Computed values

r2SCAN+rVV10 gives olivine-type Mg2SiSe4 a computed E_gap of 2.57 eV.
HSE06 predicts that rhombohedral InF3 (#167) has a computed E_gap of 6.45 eV. Experimentally, it has a band gap of 8.2 eV.
HSE06 gives NaBiTe2 (R-3m) a computed E_gap of 1.60 eV.
HSE06 gives tetragonal Ca2NH (#141) a computed E_gap of 2.79 eV.
rev-vdW-DF2 gives cubic BiRhTe (#198) a computed E_gap of 0.12 eV.
r²SCAN predicts that RbTaO3 (P4mm) has a computed E_gap of 2.87 eV.
HSE06 predicts that BaGe(AsO4)2 (C2/m) has a computed E_gap of 5.09 eV.
HSE06 predicts that TlNbOCl4 (C2) has a computed E_gap of 2.62 eV.
DD-RSH-CAM with spin-orbit coupling gives Cs2AgBiCl6 double perovskite (#225) a computed E_gap of 3.55 eV. When it is measured, the band gap is 2.77 eV (cubic double perovskite, powder, optical absorption).
HSE06 gives orthorhombic Rb2ZnH4 (#62) a computed E_gap of 5.19 eV.
HSE06 predicts that tetragonal Tl2NiSiS4 (#140) has a computed E_gap of 0.96 eV.
r2SCAN+rVV10 gives triclinic NbSeS3 (#1) a computed E_gap of 0.38 eV.
HSE06 predicts that trigonal LiCaLaCl6 (#143) has a computed E_gap of 6.00 eV.
HSE06 gives monoclinic K2Be(CO3)2 (#5) a computed E_gap of 6.40 eV.
HSE06 predicts that tetragonal K2CdI2F2 (#139) has a computed E_gap of 3.70 eV.
G0W0 with spin-orbit coupling gives orthorhombic KIO3 (#33) a computed E_gap of 5.00 eV. As measured, KIO3 (P1) has an optical gap of 4.02 eV (single crystal, 298 K, optical absorption edge).
DD-RSH-CAM with spin-orbit coupling predicts that hexagonal KSnSb (#186) has a computed E_gap of 0.73 eV. As measured, KSnSb (P63mc) has a band gap of 0.54 eV (powder, diffuse reflectance).
HSE06 gives monoclinic InTaOBr4 (#5) a computed E_gap of 1.44 eV.
HSE06 gives trigonal PbGe4Se5 (#156) a computed E_gap of 0.55 eV.
r²SCAN predicts that tetragonal HgInAlTe4 (#82) has a computed E_gap of 1.21 eV.
GW (G0W0@r2SCAN) predicts that MgInCl3 (R3m) has a computed E_gap of 5.66 eV.
DD-r2SCANH with spin-orbit coupling gives monoclinic LiSb3O8 (#14) a computed E_gap of 4.21 eV.
r²SCAN predicts that orthorhombic MgBeF4 (#63) has a computed E_gap of 8.20 eV.
r2SCAN+rVV10 gives SbPSO7 (P1) a computed E_gap of 4.89 eV.
an optimally tuned hybrid with spin-orbit coupling predicts that alpha-LiIO3 has a computed E_gap of 6.26 eV. In experiments on LiIO3 (P63), the band gap is 4.37 eV (298 K).
r2SCAN+D4 predicts that trigonal La2PtGeI2 (#156) has a computed E_gap of 0.32 eV.
PBEsol predicts that tetragonal LiBaAl3 (#107) has a computed E_gap of 0.00 eV.
r²SCAN gives monoclinic Rb2Ca2TeO6 (#12) a computed E_gap of 3.32 eV.
DD-RSH-CAM with spin-orbit coupling gives monoclinic SbS2 (#12) a computed E_gap of 1.91 eV.
r2SCAN+D4 predicts that SiICl (P21/m) has a computed E_gap of 1.46 eV.
HSE06 gives hexagonal CdHTeF (#184) a computed E_gap of 1.64 eV.
HSE06 predicts that ScIrS (F-43m) has a computed E_gap of 0.00 eV.